DFT results

PuTeCl (P21/m) by r2SCAN+rVV10 => enthalpy of formation -1.86 eV/atom
pyroxene-type BiGaO₃ by r2SCAN => enthalpy of formation -1.69 eV/atom
Zr₅Ge₀.₇₅Ir₂.₂₅ (P6₃/mcm), random alloy by r2SCAN => enthalpy of formation -0.78 eV/atom
wurtzite zinc telluride by r2SCAN+rVV10 => enthalpy of formation -0.53 eV/atom; vs observed: ZnTe (F-43m): formation enthalpy -119 kJ/mol, or -0.618 eV per atom (at 298 K)
Ba1.3Ca0.7CuO3 (Immm), random alloy by r2SCAN => enthalpy of formation -2.21 eV/atom
BLaN₂ (P-1) by r2SCAN => enthalpy of formation -1.56 eV/atom
Zn₀.₈₉₆Mg₀.₁₀₄Se (P6₃mc), random alloy by r2SCAN+rVV10 => enthalpy of formation -0.88 eV/atom
Mg₂GeO₄ (magnesium orthogermanate) (Fd-3m) by r2SCAN => enthalpy of formation -2.57 eV/atom
Ba₅Hf₄S₁₃ (I4/mmm) by r2SCAN+rVV10 => enthalpy of formation -2.18 eV/atom
Li₂Nb₄O₁₁ (C2/m) by r2SCAN+rVV10 => enthalpy of formation -2.79 eV/atom
As₄Sr₃ (Fdd2) by r2SCAN+rVV10 => enthalpy of formation -1.16 eV/atom
Cu₂NbO₈Sr₂Y (P4/mmm) by r2SCAN => enthalpy of formation -2.60 eV/atom
InNa₃Se₆Tm₂ (C2/m) by r2SCAN+rVV10 => enthalpy of formation -1.65 eV/atom
ScSiSe3 (R-3) by r2SCAN+rVV10 => enthalpy of formation -1.22 eV/atom
SiO2 (Fd-3m) by r2SCAN => enthalpy of formation -3.00 eV/atom; vs observed: formation enthalpy -3.13 eV/atom (β cristobalite, 298 K)
GeS₀.₇₅Se₁.₂₅ (I-42d), random alloy by r2SCAN+rVV10 => enthalpy of formation -0.33 eV/atom
Cu₂Cd₀.₇₅Co₀.₂₅SnS₄ (I-42m), random alloy by r2SCAN => enthalpy of formation -0.51 eV/atom
Ag₀.₈₇₅Cu₀.₁₂₅AlS₂ (I-42d), random alloy by r2SCAN => enthalpy of formation -0.91 eV/atom
MnH₁₀C₈O₁₂ (P-1) by r2SCAN+U+rVV10 => enthalpy of formation -0.90 eV/atom
Al₆C₃N₂ (R-3m) by r2SCAN => enthalpy of formation -0.63 eV/atom
CdSi₀.₃₇₅Ge₀.₆₂₅As₂ (I-42d), random alloy by r2SCAN+rVV10 => enthalpy of formation -0.15 eV/atom
ordered Sn₀.₂₅Ge₀.₇₅Te (R3m) by r2SCAN+rVV10 => enthalpy of formation -0.09 eV/atom
Ca₄Ir₀.₇₅Pd₀.₂₅O₆ (R-3c), random alloy by r2SCAN => enthalpy of formation -2.58 eV/atom
Sb₈Te₉ (R-3m) by r2SCAN+rVV10 => enthalpy of formation -0.12 eV/atom
Fe0.25Al0.75F3 (R-3c), random alloy by r2SCAN+U => enthalpy of formation -3.56 eV/atom
Sc₃Se₄ (C2/m) by r2SCAN => enthalpy of formation -1.97 eV/atom
La₂NiPt₀.₅Mn₀.₅O₆ (P2₁/c), random alloy by r2SCAN+U => enthalpy of formation -2.65 eV/atom
Y₃Ru₀.₂₅Rh₀.₇₅ (Pnma), random alloy by r2SCAN => enthalpy of formation -0.46 eV/atom
Cr₀.₂₅Cd₀.₇₅Se (P6₃mc), random alloy by r2SCAN+rVV10 => enthalpy of formation -0.63 eV/atom
Er₀.₇₅Gd₀.₂₅VO₄ (I4₁/amd), random alloy by r2SCAN => enthalpy of formation -3.30 eV/atom
Ca₀.₇₅₆Pb₀.₂₄₄Se (Fm-3m), random alloy by r2SCAN+rVV10 => enthalpy of formation -1.92 eV/atom
Hf₀.₇₅Ti₀.₂₅Si (Pnma), random alloy by r2SCAN => enthalpy of formation -0.83 eV/atom